DFT-HSE06 run on CdHo2S4 (Fd-3m, No. 227) (remark: 4f levels left out) finished: calculated band gap = 2.0 eV
DFT-r2SCAN run on CaPt3Si2 (C2/m) finished: calculated band gap = 0.0 eV
DFT-r2SCAN run on SnPrLi (P6_3mc, No. 186) (remark: 4f levels left out) finished: calculated band gap = 0.0 eV
DFT-HSE06 run on BaF3 (Pmmn, No. 59) finished: calculated band gap = 3.8 eV
DFT-HSE06 run on V2PdAgS4 (P-3m1, No. 164) finished: calculated band gap = 0.0 eV
DFT-HSE06 run on BiPb2SbO8 (Cmmm, No. 65) finished: calculated band gap = 0.9 eV
DFT-HSE06 run on Sr2BiGeS5 (Cmc21) finished: calculated band gap = 0.0 eV
DFT-HSE06 run on RhPoBr (C2/m) finished: calculated band gap = 1.2 eV
DFT-HSE06 run on C34H20 (C2, No. 5) finished: calculated band gap = 2.9 eV
DFT-r2SCAN run on ordered Zr0.75Ti0.25Si (Pm, No. 6) finished: calculated band gap = 0.0 eV
DFT-r2SCAN run on AuRu2Nb (P4/mmm, No. 123) finished: calculated band gap = 0.0 eV
DFT-HSE06 run on SnRb2Te5 (I4/mcm, No. 140) finished: calculated band gap = 1.1 eV
DFT-HSE06 run on ordered Rb0.5K0.5O3 (C2/m, No. 12) finished: calculated band gap = 1.4 eV
DFT-HSE06 run on UBa2Rb2S6 (C2/m, No. 12) finished: calculated band gap = 2.4 eV
DFT-HSE06 run on Cs2UBr6Cl (R-3) finished: calculated band gap = 1.8 eV
DFT-HSE06 run on VFe6Al5 (P2/m) finished: calculated band gap = 0.0 eV
DFT-HSE06 run on ordered PtTe0.5Se1.5 (C2/m, No. 12) finished: calculated band gap = 0.4 eV
DFT-r2SCAN run on Sn2In3PtBa3 (P-62m, No. 189) finished: calculated band gap = 0.0 eV
DFT-HSE06 run on BaLa4Ti4O15 (P-3c1) finished: calculated band gap = 4.2 eV [observed: band gap = 3.85 eV (powder, diffuse reflectance onset)]
DFT-HSE06 run on Li3HSe (Pm-3m) finished: calculated band gap = 4.4 eV
DFT-HSE06 run on HgNaRb2F6 (I4/m, No. 87) finished: calculated band gap = 1.4 eV
DFT-r2SCAN run on Ga12Co6Sr (R-3m, No. 166) finished: calculated band gap = 0.0 eV
DFT-HSE06 run on MnNa3H7 (Fmm2, No. 42) finished: calculated band gap = 2.7 eV
DFT-HSE06 run on RaC2O4·H2O (C2/m) finished: calculated band gap = 4.9 eV